Calculated properties

We ran GGA-PBE on Ge$_{5}$SiN$_{8}$ in R$\bar{3}$m and found that its volume per atom is 9.9 Å³ per atom.
When BaCdMn2O6 in P-6m2 is calculated with DFT-LDA (remark: doubtful: it includes the strain energy of another functional's geometry), the enthalpy of formation is -2.10 eV atom⁻¹.
When clinopyroxene CaCoSi$_{2}$O$_{6}$ (+2% uniaxial strain along [010]) is calculated with MACE-MPA-0 (machine-learned potential), the volume per atom is 11.7 Å³ per atom. As measured, unstrained CaCoSi2O6 (C2/c) has a volume of 11.09 Å³/atom (diffraction).
When ScIn$_{2}$AlO$_{6}$ in R3 (-1% uniaxial strain along [0001]) is calculated with GGA-PBE (remark: doubtful), the harmonic average of the effective mass of holes over crystal directions is 2.859 m_0.
We ran GGA-PBE on Ti$_{3}$C$_{2}$Si in P6$_{3}$/mmc (+0.8% biaxial strain in the (0001) plane) and found that its near-Fermi-level density of states (DOS, window half-width ≈ 0.4 eV) is 0.316 states/eV per atom, its total energy per atom referenced to zero strain is 1.376 meV/atom and its direction-averaged in-plane stress σ$_{ip}$ (positive for tension) is 3.096 GPa.
We ran PET-OMAD-S (machine-learned potential) on Cs$_{2}$TlBiF$_{6}$ in Fm$\bar{3}$m and found that its volume per atom is 23.2 Å³ per atom. In the lab, it shows a volume of 23.01 Å³/atom (diffraction).
When tetragonal Ge5SSeTe3 in I4mm is calculated with HSE06 hybrid DFT, the theoretical direct band gap is 0.683 eV.
We ran r2SCAN meta-GGA on Pb$_{3}$Ti$_{2}$SnO$_{9}$ in Cm (+1.5% shear strain between [001] and [010]) (remark: doubtful) and found that its harmonic average of the effective mass of holes over crystal directions is 0.662 m_0.
When Zr4Ti3N7 in C2/m (+2% biaxial strain in the (001) plane) is calculated with GGA-PBEsol, the near-Fermi-level density of states (DOS, window half-width ≈ 0.4 eV) is 0.384 states/eV per atom, the total energy per atom referenced to zero strain is 13.26 meV/atom and the direction-averaged in-plane stress σ$_{ip}$ (positive for tension) is 9.611 GPa.
We ran DFT-LDA on HgBa$_{2}$CuO$_{4}$ in P4/mmm and found that its volume per atom is 17.0 Å³ per atom.
We ran GW (G₀W₀@PBE) on α-cesium lead triiodide and found that its theoretical direct band gap is 2.064 eV.
We ran GGA-PBE on AlLuO$_{3}$ in P3m1 and found that its theoretical energy band gap is 2.79 eV.
We ran GGA-PBE on LaZn$_{3}$C$_{2}$ in P6/mmm (remark: doubtful) and found that its near-Fermi-level density of states (DOS, window half-width ≈ 0.2 eV) is 0.382 states/eV per atom.
When silica in C2/m is calculated with GGA-PBEsol, the volume per atom is 9.1 Å³ per atom. When SiO2 (P3221) is measured, the volume is 12.56 Å³/atom (diffraction).
When WMo$_{2}$CrN$_{4}$ in P3m1 (-0.5% biaxial strain in the (0001) plane) is calculated with LDA (VWN) (remark: doubtful), the near-Fermi-level density of states (DOS, window half-width ≈ 0.2 eV) is 0.493 states/eV per atom.
We ran HSE06@PBE on InGaSeTe in R3m (+2.4% biaxial strain in the (0001) plane) (remark: doubtful: the step to a band edge, which was taken from another method's bands, may not hold here) and found that its theoretical energy band gap is 0.00 eV.
We ran HSE06 hybrid DFT on MgCdSe$_{2}$ in I$\bar{4}$2d and found that its theoretical direct band gap is 2.587 eV.
When spinel nickel germanate (-1.6% biaxial strain in the (001) plane) is calculated with GGA-PBEsol, the crystal density is 6.219 g/cm³, the average distance from each atom to its closest neighbor is 1.854 Å, the d$_{min}$(Ge–first shell) is 1.790 Å, the longest center-to-vertex distance in the Ge coordination polyhedron is 1.790 Å and the ε$_{zz}$ (z normal to the (001) plane) is 1.655 %.
When InGa$_{4}$AlSb$_{6}$ in Cm (+1.5% biaxial strain in the (001) plane) is calculated with r2SCAN meta-GGA, the cell length a is 14.79 Å, the b lattice parameter is 4.468 Å, the c is 12.29 Å, the crystal density is 5.213 g/cm³, the average distance from each atom to its closest neighbor is 2.684 Å and the d$_{min}$(Sb–first shell) is 2.658 Å.
We ran GGA-PBE on Pb$_{3}$ZrTi$_{2}$O$_{9}$ in Cmm2 (+6.75% shear strain between [010] and [100]) and found that its average distance from each atom to its closest neighbor is 2.015 Å, its d$_{min}$(Pb–first shell) is 2.466 Å and its longest center-to-vertex distance in the Pb coordination polyhedron is 2.907 Å.
When TiHfCN in P4/mmm (-0.8% uniaxial strain along [001]) is calculated with PET-OMAD-S (machine-learned potential), the volume per atom is 10.8 Å³ per atom.
We ran GGA-PBE on Hf$_{2}$VTiO$_{8}$ in P$\bar{4}$m2 (remark: doubtful: it includes the strain energy of another functional's geometry) and found that its enthalpy of formation is -2.97 eV atom⁻¹.
We ran MACE-MPA-0 (machine-learned potential) on GeNbCSn in P3m1 and found that its volume per atom is 18.7 Å³ per atom.
When Na$_{6}$CSe in P$\bar{6}$m2 is calculated with MACE-MPA-0 (machine-learned potential), the lowest zone-centre optic mode frequency (negative when imaginary) is -61.04 cm^-1.
When SiCO4 in C2 (at 5 GPa) is calculated with GGA-PBEsol, the volume per atom is 11.5 Å³ per atom.
When BaSrHf2O6 in R3m is calculated with MACE-MPA-0 (machine-learned potential) (remark: doubtful), the enthalpy of formation is -3.52 eV atom⁻¹.
When WSeTe in P-6m2 (-0.75% biaxial strain in the (0001) plane) is calculated with r2SCAN+D3(BJ), the lowest zone-centre optic mode frequency (negative when imaginary) is 22.48 cm^-1.
When MgSn$_{2}$Zn$_{3}$Se$_{6}$ in P31m is calculated with GGA-PBE (remark: doubtful: the gap is so narrow that the bands may be inverted), the harmonic average of the effective mass of holes over crystal directions is 0.415 m_0.
When stannite Cu$_{2}$CdSiTe$_{4}$ in I$\bar{4}$2m (at 2 GPa) is calculated with HSE06 hybrid DFT, the theoretical energy band gap is 1.28 eV.
When ScCo$_{3}$P$_{2}$ in P6/mmm (+2.4% shear strain between [1-100] and [0001]) is calculated with GGA-PBE, the magnetic moment is 0.03 Bohr magnetons per atom.
We ran GGA-PBE on SnSi5C6 in P3m1 (+2.25% biaxial strain in the (0001) plane, other dimensions held) and found that its average distance from each atom to its closest neighbor is 1.920 Å, its d$_{min}$(C–first shell) is 1.868 Å and its longest center-to-vertex distance in the C coordination polyhedron is 2.084 Å.
When a 2D slab of BiSbSe$_{2}$Te (-1% biaxial strain in its plane) is calculated with PBE0@PBE, the ionization potential (IP) is 6.18 eV.